Computed values

Q: What does r2SCAN-L give for rhombohedral Al3 As1 In2 P4 (R3m)?
A: The theoretical E<sub>gap</sub> is 1.04 eV.

Q: What does DFT (PBEsol) give for tetragonal Pt-Ni-Cu compound Pt<sub>4</sub>NiCu<sub>5</sub> (P4/mmm) (cell parameters taken from Pt<sub>4</sub>AuCu<sub>5</sub>)?
A: The mean NN distance is 2.618 Å and the mean bond length between the Ni site and its 12 nearest neighbours is 2.581 Å.

Q: What does hybrid DFT (HSE06) give for AgAlSe2 (P-4m2) (+3% biaxial strain in the (001) plane)?
A: The theoretical E<sub>g</sub> (direct) is 1.656 eV, the optical transition energy (median) is 6.538 eV, the strain-induced change in total energy is 8.993 meV/atom and the half-trace of the in-plane stress tensor (compression negative) is 1.884 GPa.
Experimentally, unstrained AgAlSe2 (I-42d) has a band gap of 2.5 eV.

Q: What does DFT (PBEsol) give for tetragonal Ba<sub>2</sub>CoNi<sub>3</sub>P<sub>8</sub> (barium cobalt nickel phosphide) (P-4m2)?
A: The E<sub>f</sub> is -0.74 eV per atom.

Q: What does M08-HX give for monoclinic Hg2 Pb4 Se1 Te5 (Cm)?
A: The theoretical E<sub>gap</sub> is 3.13 eV.

Q: What does DFT (PBEsol) give for monoclinic Ag-Al compound Ag<sub>2</sub>Al<sub>5</sub> (C2/m)?
A: The volume per atom is 16.2 Å³/atom.

Task: estimate the DFT (LDA) result for trigonal HfPt<sub>2</sub>P<sub>2</sub> (hafnium platinum phosphide) (P-3m1).
Answer: electronic density of states near the Fermi level (within about 0.2 eV) 0.499 states/eV per atom

Task: estimate the BLYP result for tetragonal W-Co-Ni compound WCo<sub>2</sub>Ni (P4/mmm) (uniaxial [001] strain of -1.2%).
Answer: average v<sub>F</sub> 2.381 10⁵ m/s

Task: estimate the HSE06+D3 result for CH6F6N3Bi (R-3m).
Answer: theoretical E<sub>g</sub> (direct) 2.442 eV

Q: What does TASK give for W2VSe4Te2 (P3m1)?
A: The largest atomic spin magnetic moment is 1.339 μ_B.

Task: estimate the HSEsol result for cubic Cs<sub>2</sub>RbCrF<sub>6</sub> (cesium rubidium chromium fluoride) (Fm-3m).
Answer: Poisson's ratio ν<sub>H</sub> in the Hill approximation 0.318, polycrystalline longitudinal sound velocity 3.635 km s⁻¹, transverse sound velocity v<sub>t</sub> of the polycrystalline aggregate 1.880 km s⁻¹ and elastic-constant Debye temperature T<sub>D</sub> 235.7 K

Task: estimate the DFT (PBEsol) result for tetragonal Ce<sub>2</sub>FeRuSi<sub>2</sub> (cerium iron ruthenium silicide) (P-4m2).
Answer: net spin moment 0.07 μ_B/atom

Task: estimate the rVV10 result for TiSn2NbSe8 (P3m1) (-2% biaxial strain in the (0001) plane).
Answer: electronic density of states near the Fermi level (within about 0.4 eV) 0.370 states/eV per atom, strain-induced change in total energy 7.598 meV/atom and half-trace of the in-plane stress tensor (compression negative) -2.553 GPa

Q: What does PET-MAD-S 1.6 (machine-learned potential) give for Au6InSb (Pmm2) (remark: doubtful: it relaxed to a cell whose proportions differ from the given one's by over 8%)?
A: The volume per atom is 19.2 Å³/atom.

Task: estimate the DFT (LDA) result for tetragonal Nb-Ag compound NbAg (P4/nmm).
Answer: electronic density of states near the Fermi level (within about 0.2 eV) 0.821 states/eV per atom and average v<sub>F</sub> 3.891 10⁵ m/s

Task: estimate the DFT (r2SCAN) result for trigonal MgBeZn<sub>4</sub>Se<sub>6</sub> (magnesium beryllium zinc selenide) (P3m1).
Answer: E<sub>f</sub> -0.93 eV per atom

Q: What does DFT (r2SCAN) give for trigonal Cd2 Se5 Sn4 Te1 (P3m1)?
A: The E<sub>f</sub> is -0.44 eV per atom.

Q: What does hybrid DFT (HSE06) give for tetragonal Ba2 O1 Te1 (P4/nmm) (-2% isotropic strain within the (001) plane)?
A: The strong-absorption edge at α = 10 × 10⁴ cm⁻¹ is 3.694 eV, the R(589 nm) is 15.59 %, the refractive index n (λ = 589 nm) is 2.305, the extinction coefficient k at 589 nm is 0.000, the refractive index n (λ = 193 nm) is 1.996 and the extinction coefficient k at 193 nm is 1.473.

Task: estimate the r2SCANh+SOC result for orthorhombic AgHg<sub>2</sub>InS<sub>4</sub> (silver mercury indium sulfide) (Pmn2<sub>1</sub>).
Answer: theoretical E<sub>gap</sub> 0.93 eV

Q: What does LAK give for Mg1 Mn1 N1 Ni2 (P4/mmm)?
A: The electronic density of states near the Fermi level (within about 0.2 eV) is 0.452 states/eV per atom, the spin polarization near the Fermi level is -43.23 % and the largest atomic spin magnetic moment is 3.666 μ_B.

Q: What does MACE-MPA-0 (machine-learned potential) give for hexagonal Ir<sub>3</sub>GaGe<sub>2</sub> (iridium gallium germanide) (P6/mmm)?
A: The frequency of the lowest Γ-point optical mode (negative values denote imaginary frequencies) is -83.85 1/cm.

Task: estimate the DFT (LDA) result for rock salt yttrium nitride (Fm-3m) (+1.6% equibiaxial strain in (110), other strain components zero).
Answer: strain-induced change in total energy 9.643 meV/atom and half-trace of the in-plane stress tensor (compression negative) 6.756 GPa

Task: estimate the MACE-MPA-0 (machine-learned potential) result for tetragonal Ba<sub>2</sub>UCuO<sub>6</sub> (barium uranium copper oxide) (I4/mmm).
Answer: volume per atom 15.5 Å³/atom

Q: What does MACE-MPA-0 (machine-learned potential) give for orthorhombic Ba-Zn-Bi compound Ba<sub>2</sub>ZnBi<sub>2</sub> (Ibam)?
A: The volume per atom is 38.6 Å³/atom.
As measured, Ba2ZnBi2 (Ibam) has a volume of 36.96 Å³/atom (200 K, diffraction).